Calculated properties

At the HSE06 level, cesium silver bismuth bromide (Fm-3m) shows an average volume per atom of 37.2 Å³/atom.
At the PET-OMat-S (machine-learned potential) level, NaCu2Ag3Cl6 (C2) shows an average volume per atom of 25.0 Å³/atom.
At the LDA+U level, Cs5 Cu1 O2 Te1 (P4/mmm) (at 1.5 GPa) shows an average volume per atom of 32.6 Å³/atom.
According to r2SCAN, Au1 S2 Sc1 (R-3m) has an average volume per atom of 22.8 Å³/atom.
According to PBEsol, Cd1 Se1 Te1 Zn1 (Pmm2) has an average volume per atom of 28.0 Å³/atom.
At the PBEsol level, Ag1 Se2 Tl1 (R-3m) (-1.2% biaxial strain in the (11-20) plane) shows an average volume per atom of 22.3 Å³/atom. Experimentally, unstrained Ag1 Se2 Tl1 (P-31m) has a volume of 28.01 Å³/atom (diffraction).
At the r2SCAN level, Ag1 F6 Re1 (R-3) shows an average volume per atom of 15.4 Å³/atom.
According to HSE06, Ag2 S2 Sr1 (P-3m1) has an average volume per atom of 22.4 Å³/atom.